{"compound": "Pr4Cu3Bi8", "space_group": "P-4m2, no. 115", "method": "r²SCAN", "volume [Å³/atom]": 27.7}
{"compound": "ZrRuSi", "space_group": "P-62m, no. 189", "method": "r²SCAN", "volume [Å³/atom]": 15.9, "measured": "volume = 15.78 Å³/atom (diffraction)"}
{"compound": "Sc2GaAs", "space_group": "Cmcm, no. 63", "method": "r2SCAN+rVV10", "volume [Å³/atom]": 20.2}
{"compound": "CuAu II", "method": "r²SCAN", "volume [Å³/atom]": 14.6, "measured": "volume = 14.44 Å³/atom (diffraction)"}
{"compound": "La3MnN5", "space_group": "I4/mcm, no. 140", "method": "r2SCAN+rVV10", "volume [Å³/atom]": 14.5}
{"compound": "Zr21Nb7C28O", "space_group": "P1, no. 1", "system": "no spin", "method": "r²SCAN", "volume [Å³/atom]": 12.5}
{"compound": "Ir32PdIn15B32", "space_group": "C2/m", "method": "r²SCAN", "volume [Å³/atom]": 12.6}
{"compound": "Ho2IrGa3", "space_group": "Cm", "method": "r²SCAN", "volume [Å³/atom]": 19.3}
{"compound": "Tm11Rh4In9", "space_group": "Cmmm", "method": "r²SCAN", "volume [Å³/atom]": 23.2}
{"compound": "Rb2Pb2Se3", "space_group": "P21/c, no. 14", "method": "r2SCAN+rVV10", "volume [Å³/atom]": 33.7}
{"compound": "CaC2-I", "space_group": "I4/mmm, no. 139", "method": "B3LYP", "volume [Å³/atom]": 16.5, "measured": "CaC2 (P-1): volume = 16.32 Å³/atom (diffraction)"}
{"compound": "Fe3GaSi2", "space_group": "P-3m1, no. 164", "method": "GGA-PBEsol", "volume [Å³/atom]": 10.6}